How well do first-principles methods describe LuOBr (P4/nmm)?

Volume. Calculations give 19.51 Å³/atom with vdW-DF3-opt2, 21.83 Å³/atom with HSE06, 18.8 Å³/atom with HSE06+D3, 19.84 Å³/atom with HSEsol, 19.44 Å³/atom with PBEsol, 19.62 Å³/atom with optB86b-vdW, 19.12 Å³/atom with PET-MAD-S 1.6+D3(BJ) (machine-learned potential), 19.38 Å³/atom with r2SCAN+rVV10, 20.01 Å³/atom with rVV10, 20.32 Å³/atom with r2SCAN, 19.65 Å³/atom with r2SCAN+D3(BJ)-ATM, 22.66 Å³/atom with PBE, 19.75 Å³/atom with r2SCAN+D4 and 18.8 Å³/atom with HSE06+D3(BJ). Experiment gives 19.73 Å³/atom (293 K, diffraction).

Lattice constant a. Calculations give 3.745 Å with r2SCAN+D3(BJ), 3.765 Å with r2SCAN and 3.704 Å with PBEsol. In the lab it is 3.765 Å and 3.77 Å.

Lattice constant c. Calculations give 8.33 Å with r2SCAN+D3(BJ), 8.57 Å with r2SCAN and 8.503 Å with PBEsol. In the lab it is 8.387 Å and 8.354 Å.